Computed values

| Compound | Space group | Case | Method | Remark | Result | observed |
|---|---|---|---|---|---|---|
| Ni2MoNbTi4 | P4/mmm | - | SevenNet-l3i5 (machine-learned potential) | - | bulk modulus 154 GPa | - |
| PtPdCo4 | Cm | no spin | HSE06 | - | calculated band gap 0.00 eV | - |
| Pt7W | Fm-3m | - | EAM (force field) | - | shear modulus (Hill average) 50.33 GPa; Young's modulus (Hill average) 141.3 GPa; elastic constant C11 285.7 GPa; elastic constant C12 222.3 GPa; elastic constant C44 68.59 GPa; Poisson's ratio (Hill average) 0.403 | - |
| Ni6CrHf | Pmm2 | - | GGA-PBEsol | - | magnetic moment 0.00 μB/atom | - |
| ZrSnO3 | Amm2 | +1% biaxial strain in the (010) plane, other dimensions held | GLLB-SC | - | electron effective mass 0.42 m_e | - |
| Mg2Zn6SeSTe6 | Cm | - | HSE06 | - | formation energy -0.81 eV/atom | - |
| BiSbTe3 | R3m | - | GGA-PBEsol | doubtful: it relaxed to a cell whose proportions differ from the given one's by over 8% | density of states within about 0.2 eV of the Fermi level 0.471 states/eV per atom | - |
| Ti2ZnO4 | Cmcm | - | GFN1-xTB (tight binding) | - | volume 10.7 Å³/atom | - |
| Rh4Pt6Ni2CuAu3 | P1 | - | LDA | doubtful: it includes the strain energy of another functional's geometry | formation energy 0.07 eV/atom | - |
| chalcopyrite GaCuS2 | I-42d | - | TASK | - | electron effective mass 0.24 m_e | electron mass 0.13 m_e (phase-shift-difference) |
| Al2AuCuS4 | I-4 | at 2 GPa | GW (G0W0@r²SCAN) | - | calculated band gap 2.29 eV | - |
| BC8 Si | - | - | PET-MAD-S 1.6 (machine-learned potential) | - | volume 18.4 Å³/atom | volume 18.26 Å³/atom (diffraction) |